First-principles data

r2SCAN gives RuFe7 (P-6m2) (4 GPa) a lattice parameter along the a axis of 4.936 Å, a lattice parameter c of 3.886 Å, a calculated density of 9.963 g cm⁻³ and a mean NN distance of 2.395 Å.

PBE+D3(BJ) gives CdSnO2 (P4mm) a lattice parameter along the a axis of 3.950 Å, a calculated density of 6.542 g cm⁻³ and a mean NN distance of 2.214 Å.

PBE predicts that NaCl-type tin monoarsenide has a lattice parameter along the a axis of 5.804 Å, a calculated density of 6.578 g cm⁻³ and a mean NN distance of 2.902 Å. In experiments on it, a = 5.721 Å (rock salt (NaCl type), powder XRD).

PBE predicts that hexagonal magnesium diboride (3 GPa) has a lattice parameter along the a axis of 3.060 Å, a lattice parameter c of 3.482 Å, a calculated density of 2.702 g cm⁻³, a mean NN distance of 2.004 Å, a shortest Mg–neighbor distance in the first coordination shell of 2.480 Å and a longest Mg bond length in the first coordination shell of 2.480 Å. When MgB2 (P6/mmm) is measured, a = 3.084, c = 3.526 Å (polycrystal, undoped Fe-sheathed tape, minor MgO, XRD). When MgB2 (P6/mmm) at ambient pressure is measured, the density is 2.57 g/cm³.

rev-vdW-DF2 gives WMoP2Br2 (P-6m2) a lattice parameter along the a axis of 3.227 Å, a lattice parameter c of 12.42 Å, a calculated density of 7.437 g cm⁻³, a mean NN distance of 2.552 Å, a shortest Mo–neighbor distance in the first coordination shell of 2.644 Å and a longest Mo bond length in the first coordination shell of 2.644 Å.

r2SCAN predicts that NiSi (Pmmn) (-1.5% uniaxial strain along [001]) has a lattice parameter along the a axis of 3.012 Å, a lattice constant b of 3.259 Å, a lattice parameter c of 4.593 Å, a calculated density of 6.393 g cm⁻³, a mean NN distance of 2.294 Å and a shortest Si–neighbor distance in the first coordination shell of 2.294 Å. Experimentally, NiSi (Pmmn) has a = 3.021 Å (synchrotron powder XRD, on the paper's own axes). Experimentally, unstrained NiSi (B31 (MnP type), Pnma) has a density of 5.86 g/cm³.

PBEsol gives ZrHf2Cr3N6 (Amm2) a lattice parameter along the a axis of 4.366 Å, a lattice constant b of 4.368 Å, a lattice parameter c of 12.92 Å, a calculated density of 9.273 g cm⁻³, a mean NN distance of 2.080 Å and a shortest Cr–neighbor distance in the first coordination shell of 1.972 Å.

PBE predicts that SnSiGe2 (R3m) has a lattice parameter along the a axis of 4.176 Å, a lattice parameter c of 20.53 Å, a calculated density of 4.693 g cm⁻³, a mean NN distance of 2.494 Å, a shortest Si–neighbor distance in the first coordination shell of 2.421 Å and a longest Si bond length in the first coordination shell of 2.521 Å.

PBEsol gives Ti3Nb5N8 (P2/m) (-3% strain applied along the [010] axis) a lattice parameter along the a axis of 5.339 Å, a lattice constant b of 2.955 Å, a lattice parameter c of 10.28 Å, a calculated density of 7.514 g cm⁻³, a mean NN distance of 2.124 Å and a shortest Nb–neighbor distance in the first coordination shell of 2.168 Å.

rev-vdW-DF2 gives WMoSe2Te2 (P3m1) a lattice parameter along the a axis of 3.418 Å, a lattice parameter c of 13.53 Å, a calculated density of 8.406 g cm⁻³ and a mean NN distance of 2.613 Å.

r2SCAN predicts that WMo (Cmme) (+1% biaxial strain in the (100) plane) has a lattice parameter along the a axis of 3.136 Å, a lattice constant b of 4.525 Å, a lattice parameter c of 9.038 Å, a calculated density of 14.49 g cm⁻³, a mean NN distance of 2.748 Å and a shortest Mo–neighbor distance in the first coordination shell of 2.746 Å.

PBE gives SnSiO4 (I41/a) a lattice parameter along the a axis of 4.710 Å, a lattice parameter c of 10.97 Å, a calculated density of 5.755 g cm⁻³ and a mean NN distance of 1.742 Å.

PBE gives SiGe (Pmma) ((100)-plane biaxial strain: -1.2%) a lattice parameter along the a axis of 3.988 Å, a lattice constant b of 3.927 Å, a lattice parameter c of 5.539 Å, a calculated density of 3.857 g cm⁻³, a mean NN distance of 2.396 Å and a shortest Ge–neighbor distance in the first coordination shell of 2.409 Å.

PBEsol predicts that Y5Sb3 (P63/mcm) (+1% strain applied along the [1-100] axis) has a lattice parameter along the a axis of 8.937 Å, a lattice parameter c of 6.222 Å, a calculated density of 6.292 g cm⁻³, a mean NN distance of 3.050 Å, a shortest Y–neighbor distance in the first coordination shell of 3.024 Å and a longest Y bond length in the first coordination shell of 3.862 Å. Experiment gives unstrained Y5Sb3 (P63/mcm) a = 8.889, c = 6.326 Å (powder X-ray diffraction).

rev-vdW-DF2 gives Ge4SSe3 (Pm) (+1% strain applied along the [001] axis) a lattice parameter along the a axis of 4.357 Å, a lattice constant b of 3.843 Å, a lattice parameter c of 10.99 Å, a calculated density of 5.050 g cm⁻³, a mean NN distance of 2.544 Å and a shortest Se–neighbor distance in the first coordination shell of 2.587 Å.

PBEsol predicts that lanthanum lutetium oxide (P3m1) ((0001)-plane biaxial strain: -1.6%) has a lattice parameter along the a axis of 3.669 Å, a lattice parameter c of 5.963 Å, a calculated density of 8.643 g cm⁻³, a mean NN distance of 2.252 Å, a shortest O–neighbor distance in the first coordination shell of 2.139 Å and a longest O bond length in the first coordination shell of 3.110 Å.